Simulation summary

wurtzite Si0.5Ge0.5, +2% [1-100] uniaxial strain / Tersoff (force field) / mean atomic volume: 21.5 Å³ per atom
In8N7P [Cm, #8] / PBE / mean atomic volume: 17.2 Å³ per atom
sulvanite-type Cu3TaSe4 [P-43m] / PBE / mean atomic volume: 23.3 Å³ per atom
InGaAl2S6 [Cm, #8] / LDA / mean atomic volume: 22.9 Å³ per atom
CuAu-type In0.5Ga0.5As / PET-OMat-S (machine-learned potential) / mean atomic volume: 26.7 Å³ per atom
Ag2AlSn [P-6m2, #187] / PBEsol / mean atomic volume: 20.3 Å³ per atom
cuprite copper(I) oxide, +4.5% [110] uniaxial strain / PBEsol / mean atomic volume: 12.8 Å³ per atom; vs lab value: unstrained Cu2O (Pn-3m): volume = 12.96 Å³/atom (diffraction)
LiLaW2Se8 [I-4, #82] / PBEsol / mean atomic volume: 26.3 Å³ per atom
HfGe4SiN8 [C2/m], -2.25% uniaxial strain along [001] / PET-OMat-S (machine-learned potential) / mean atomic volume: 10.4 Å³ per atom
TaVN2 [P3m1, #156], (0001) biaxial strain, ε = -2% / PBE / mean atomic volume: 11.7 Å³ per atom
AlNbC2 [P6_3mc, #186] / PBEsol / mean atomic volume: 12.9 Å³ per atom
trigonal Se [P3221] / r2SCAN (remark: doubtful: it relaxed to a cell whose proportions differ from the given one's by over 8%) / mean atomic volume: 28.6 Å³ per atom; vs lab value: volume = 27.26 Å³/atom (diffraction)
Mg8S4Te3Se [P3m1] / PET-OMat-S (machine-learned potential) / mean atomic volume: 27.4 Å³ per atom
GeBi2S2Te2 [I-4m2, #119], under 2 GPa / MACE-MPA-0 (machine-learned potential) / mean atomic volume: 29.0 Å³ per atom
hexagonal-diamond germanium, (0001) biaxial strain, ε = -1% / Tersoff (force field) / mean atomic volume: 22.3 Å³ per atom; vs lab value: unstrained Ge (Fd-3m): volume = 22.64 Å³/atom (298 K, diffraction)
SnSb2Te4 [R-3m] / rev-vdW-DF2 / mean atomic volume: 32.6 Å³ per atom; vs lab value: volume = 31.94 Å³/atom (diffraction)
Ga2InN3 [R3, #146], +1.6% [0001] uniaxial strain / GFN1-xTB (tight binding) / mean atomic volume: 14.3 Å³ per atom
BaSrZr2O6 [P4/mmm, #123] / PBE / mean atomic volume: 14.8 Å³ per atom
TiSiC2 [P6_3mc, #186], -3% [1-100] uniaxial strain / PBE / mean atomic volume: 11.7 Å³ per atom
delta-cesium lead triiodide [Pnma, #62] / PBE / mean atomic volume: 48.4 Å³ per atom; vs lab value: volume = 44.39 Å³/atom (293 K, diffraction)
ZrSnSe4 [C2/m, #12], +2% [001] uniaxial strain / r2SCAN+D3(BJ) / mean atomic volume: 26.3 Å³ per atom
W3MoGeSi7 [Cm, #8], (001) biaxial strain, ε = +3.6% / r2SCAN / mean atomic volume: 14.4 Å³ per atom
tetragonal perovskite PbVO3, (110) biaxial strain, ε = -0.8% / PET-OMat-S (machine-learned potential) / mean atomic volume: 14.4 Å³ per atom; vs lab value: unstrained PbVO3 (P4mm): volume = 13.45 Å³/atom (90 K, diffraction)
AgAlGe [F-43m, #216] / PBEsol / mean atomic volume: 19.1 Å³ per atom
PtPdSi2 [P2_1/m, #11], -1.5% [100] uniaxial strain / PET-OMat-S (machine-learned potential) / mean atomic volume: 15.1 Å³ per atom
BaAu5 [P6/mmm] / PET-OMAD-S (machine-learned potential) / mean atomic volume: 21.4 Å³ per atom; vs lab value: volume = 21.23 Å³/atom (diffraction)
YF3 [Pm-3m] / BLYP / mean atomic volume: 21.3 Å³ per atom; vs lab value: YF3 (Pnma): volume = 11.96 Å³/atom (diffraction)
indium phosphide (InP) [P6_3/mmc, #194] / PET-OMat-S (machine-learned potential) / mean atomic volume: 21.6 Å³ per atom; vs lab value: InP (F-43m): volume = 25.03 Å³/atom (diffraction)
InAlBN3 [Cmcm, #63] / rev-vdW-DF2 / mean atomic volume: 11.1 Å³ per atom
Y2AlN3 [P-3m1, #164], under 10 GPa / PBEsol / mean atomic volume: 11.7 Å³ per atom
PbMo5Ge6 [P3m1, #156] / PBE / mean atomic volume: 20.5 Å³ per atom
Ge5Si9 [R3m], -0.75% uniaxial strain along [0001] / Tersoff (force field) / mean atomic volume: 20.8 Å³ per atom